copper manganese selenide Cu3MnSe4 [P-43m] / r2SCAN+rVV10 / density: 5.58 g/cm³ / cohesive energy: 3.67 eV/atom / states at Fermi level: 0.511 per eV per atom
Cu2GeSe3 [Cc] / DFT-r2SCAN / density: 5.61 g/cm³ / energy above competing phases: 12 meV/atom / cohesive energy: 3.50 eV/atom [experimental value: Cu2GeSe3 (tetragonal): density = 5.57 g/cm³ (directly measured)]
KTaN2 [P212121] / r2SCAN+rVV10 / volume: 18.2 Å³ per atom
Ni2VS4 [C2/m] / DFT-r2SCAN / energy of formation: -0.71 eV per atom
Ca3Au2In intermetallic [P4/mmm] / DFT-r2SCAN / density: 6.95 g/cm³ / energy above competing phases: 28 meV/atom / cohesive energy: 3.31 eV/atom / states at Fermi level: 0.53 per eV per atom
lanthanum tantalum oxide LaTa2O6 [Cmmm] / DFT-r2SCAN / density: 7.96 g/cm³ / energy above competing phases: 38 meV/atom / cohesive energy: 7.39 eV/atom / states at Fermi level: 0.29 per eV per atom
HgTl4SeS2 [Ibam] / r2SCAN+rVV10 / volume: 27.4 Å³ per atom
bismuth manganese iron oxide Bi2MnFeO6 [C2/m] / r2SCAN+U / largest atomic moment: 3.86 μB / magnetisation: 0.00 T / lead of parallel spins over the best other order: -60 meV per magnetic atom
magnesium indium telluride MgIn2Te4 [I-4] / DD-RSH-CAM with spin-orbit coupling / theoretical band gap: 2.03 eV
Ba2NBr [P-3m1] / r2SCAN+rVV10 / energy of formation: -1.50 eV per atom
Lu2MgZr4O12 [P1] / DFT-r2SCAN / net moment: 0.00 μB per atom
SbF3 [R3m] / r2SCAN+rVV10 / net moment: 0.00 μB per atom
TaVTc2 intermetallic [Fm-3m] / DFT-r2SCAN / energy of formation: -0.47 eV per atom
GdRu3Si2 [P6/mmm] / DFT-PBE / density: 8.76 g/cm³ / energy above competing phases: 96 meV/atom / cohesive energy: 6.15 eV/atom / states at Fermi level: 0.81 per eV per atom
PtS [P42/mmc] / r2SCAN+D4 / volume: 18.5 Å³ per atom [experimental value: volume = 18.36 Å³/atom (diffraction)]
cobalt iron vanadium oxide CoFeVO5 [C2/c], transition: Néel / r2SCAN+U fit to orders / Curie-Weiss temperature by the fit to orders: -343 K / magnon bandwidth by the fit to orders: 59 meV / magnon speed by the fit to orders: 18.0 km/s
calcium nickel silicide CaNi5Si3 [Cmcm] / a learned potential, which relaxed it where DFT didn't / volume, as a learned potential alone relaxes it: 13.63 Å³ per atom / formation energy, as a learned potential alone relaxes it: -0.567 eV per atom / energy above rivals, as a learned potential alone relaxes it: 2 meV per atom
chromium ruthenium germanide Cr2Ru2Ge [R-3m] / DFT-PBEsol / net moment: 0.06 μB per atom
ordered Cs1.25Rb0.75SnCl4 [Pmc21] / r2SCAN+rVV10 / density: 3.18 g/cm³ / energy above competing phases: 43 meV/atom / cohesive energy: 3.32 eV/atom
La3Ni7B2 [R-3m] / PBEsol+DMFT at 600 K with a fixed double counting / magnetic ions' share of the states at the poorer edge of the gap by DMFT, taken as 0 if there is no gap or a wide band sets it: 0.0 %
thorium iron boride ThFeB [I41md] / DFT-r2SCAN / volume: 16.6 Å³ per atom
MnNa2H2O [P21/c] / DFT-r2SCAN / spin polarisation of a current along its best direction: 0.0 % / largest altermagnetic splitting: 0.00 eV / mean altermagnetic splitting: 0.000 eV / lead of the best altermagnetic order over the best other: -133.9 meV per magnetic atom
Cu3NbSe4 [I-42m] / DFT-HSE06 / theoretical band gap: 0.99 eV [experimental value: Cu3NbSe4 (P-43m): band gap = 2.13 eV (optical)]
magnesium aluminum selenide Mg2Al2Se5 [P21] / r2SCAN with spin-orbit coupling / spin splitting at the valence edge in r2SCAN: 5 meV / Rashba coefficient of the valence edge in r2SCAN: 0.22 eV Å / share of the valence edge's spins on one axis in r2SCAN: 99 % / overall share of the valence edge's spins on one axis in r2SCAN: 93 % / spin splitting at the conduction edge in r2SCAN: 0.000 meV
ordered Li2Zr0.5Ti0.5O3 [C2/m] / DFT-r2SCAN / volume: 9.3 Å³ per atom
calcium beryllium oxide CaBeO2 [Pna21] / DFT-r2SCAN / energy of formation: -2.93 eV per atom
sodium copper selenide Na2Cu8Se5 [C2] / DFT-HSE06 / theoretical least direct gap: 0.95 eV / density: 5.78 g/cm³ / energy above competing phases: 36 meV/atom
RbCu2I3 [Cmcm] / DFT-HSE06 / theoretical band gap: 3.50 eV
Sb4Si3S12 [P23] / DFT-r2SCAN / energy of formation: 0.04 eV per atom
cotunnite-type CaCl2 / r2SCAN+rVV10 / volume: 22.6 Å³ per atom [experimental value: CaCl2 (Pnnm): volume = 28.09 Å³/atom (diffraction)]
Hf2TaBe3 intermetallic [P63/mmc] / DFT-r2SCAN / density: 10.72 g/cm³ / energy above competing phases: 149 meV/atom / cohesive energy: 5.37 eV/atom
tin oxide SnO2 [I4/m] / DD-r2SCANH with spin-orbit coupling / theoretical band gap: 5.32 eV [experimental value: SnO2 (P42/mnm): band gap = 3.5 eV (n-type electrode)]